First-principles data

Calculations on La2NiO4 in Cmce with PBE0 yield a calculated largest energy gap near the Fermi level of 2.826 eV, a calculated E_LUMO − E_HOMO of 2.826 eV and a maximum local spin moment of 1.724 Bohr magnetons. Experiment gives it a band gap of 4.0 eV (charge-transfer gap from optical and X-ray absorption spectra) and an ordered moment of 1.7 μB (for Ni, roughly, by neutron diffraction).
With r2SCAN+rVV10, we obtain for a neutral Mo vacancy in Mo2CoNi in P4/mmm (32-atom cell, from the pure elements) (remark: doubtful: it includes the strain energy of another functional's geometry) an E_f of 2.70 eV.
Calculations on TaCoNiAl in F-43m, cubic with EAM (force field) yield a softest optical mode frequency at q = 0 (negative if unstable) of 181.2 cm⁻¹.
With r2SCAN meta-GGA, we obtain for a (110) film of Zr8Sn (about 14 Å thick ({100} on the underlying cubic axes)) an electron work function of 4.02 eV.
With DFT (PBEsol), we obtain for Ti4InGeN2 in P-6m2, hexagonal a softest optical mode frequency at q = 0 (negative if unstable) of 76.42 cm⁻¹.
Calculations on a neutral S vacancy defect (site 1 of 3) in a sheet of Pt2S3Se (36-atom supercell) with HSE06 hybrid DFT (remark: doubtful) yield a CBM depth below vacuum of 4.83 eV.
Calculations on Sc2Sn5Ge in Amm2 with DFT (PBEsol) yield a V/N of 23.2 Å³ per atom.
With DFT (PBEsol), we obtain for the neutral Al self-interstitial in Ca4Al3Si in Pmm2, orthorhombic (32-atom supercell) a DOS within ~0.4 eV of E_F of 0.573 states/eV per atom.
Calculations on a Pb-on-Al substitution (12-fold site) in Ti2Co3Al3 in P4mm, tetragonal (substitution level 1/12) with DFT-LDA yield a DOS within ~0.4 eV of E_F of 0.672 states/eV per atom.
Calculations on CaIrGaAl in C2/m with r2SCAN meta-GGA yield an E_f of -0.72 eV atom⁻¹.
With HSE06 hybrid DFT, we obtain for Y substituting for Sr (6-fold site) in Sr3Ga2As4 in C2/c (1 in 12) (remark: doubtful: it includes the strain energy of another functional's geometry) a substitutional energy of 0.46 eV.
Calculations on a Li-on-Mn substitution (next to 4 Co and 4 Mn) in Mn2CoAl in F-43m, cubic (substitution level 1/16) with r2SCAN+rVV10 yield a total magnetic moment per cell of 58 Bohr magnetons and a maximum local spin moment of 3.538 Bohr magnetons.
Calculations on a Te-on-I substitution (3-fold site) in Zr6CI12 in R-3, rhombohedral (substitution level 1/24) with DFT (PBEsol) yield a substitutional energy of 0.50 eV.
With HSE06 hybrid DFT, we obtain for a neutral Ga vacancy (site 3 of 6) in Ga6AlSb7 in P1 (28-atom cell, from the pure elements) (remark: doubtful: it includes the strain energy of another functional's geometry) an E_f of 3.01 eV.
Calculations on a (001) slab of beta-SbO2 in C2/c, monoclinic (6.5 Å thin film) with GAM yield a calculated energy band gap of 0.00 eV. As measured, bulk SbO2 (Pna21) has a band gap of 3.26 eV (powder, UV-vis absorption at room temperature).
Calculations on the (101) surface of Co2Fe in I4/mcm (5.1 Å film) with TASK yield a calculated energy band gap of 0.00 eV.
Calculations on wollastonite-type CaGeO3 with r2SCAN meta-GGA yield an E_f of -2.52 eV atom⁻¹. In the lab, CaGeO3 (P-1) shows a formation enthalpy of -1285.3 kJ/mol (triclinic, 298 K).
With WC, we obtain for L12 TiRh3 a DOS within ~0.4 eV of E_F of 0.923 states/eV per atom.
Calculations on a (100) slab of Pb4SnS5 in I4/m, tetragonal (13.9 Å thin film) with HISS+SOC yield an ionization potential (IP) of 4.61 eV.
With HSE06 hybrid DFT, we obtain for a (11-20) slab of Nb4C2SiGe in P-6m2, hexagonal (4.8 Å thin film) (remark: doubtful: it includes the strain energy of another functional's geometry) an E_surf of 2.47 J m⁻².
With r2SCAN meta-GGA, we obtain for the (110) surface of V2In in I4/mmm (11.2 Å film) a mean nearest-neighbour (NN) spacing of 2.518 Å, a film thickness (nucleus to nucleus) of 9.518 Å and a separation of the closest pair of atoms of 2.322 Å.
Calculations on BaLiCuAs2 in P4/nmm, tetragonal with HSE06 hybrid DFT yield a calculated energy band gap of 0.00 eV.
Calculations on the (10-10) surface of RhNi3 in P63/mmc (8.8 Å film) with r2SCAN meta-GGA yield a DOS within ~0.2 eV of E_F of 1.243 states/eV per atom, a spin polarisation in the vicinity of the Fermi level of -76.32 % and a maximum local spin moment of 1.027 Bohr magnetons.
With HSE03, we obtain for a neutral Ta-on-Ti antisite in TiTa5Pt2 in P-4m2 (32-atom cell) a DOS within ~0.4 eV of E_F of 0.715 states/eV per atom.